DFT results

At the LDA level, Sr4Mg3 (space group I4/mmm) (remark: without LO-TO splitting) shows a highest-frequency Γ mode without LO–TO splitting of 188 1/cm. At the rMS-RPBEl level, Sc4Ru3Ga (space group R-3m) shows an electronic DOS in a window of about ±0.2 eV centered on the Fermi energy of 0.494 states/eV per atom. At the r2SCAN level, substitutional Hg on the Zn site in Ag2ZnSiS4 (space group Pc) (1 out of 4) shows a computed largest spacing between adjacent energy levels near the Fermi level of 1.934 eV and a computed electronic gap between occupied and empty levels of 1.934 eV. Experimentally, undoped Ag2ZnSiS4 (Pc) has an optical gap of 3.28 eV (at an unstated temperature, by diffuse reflectance spectroscopy). At the vdW-DF2 level, a sheet of TaWReS6 (space group Cm) (3-layer-thick film) (remark: doubtful) shows an ionization potential (IP) of 5.62 eV.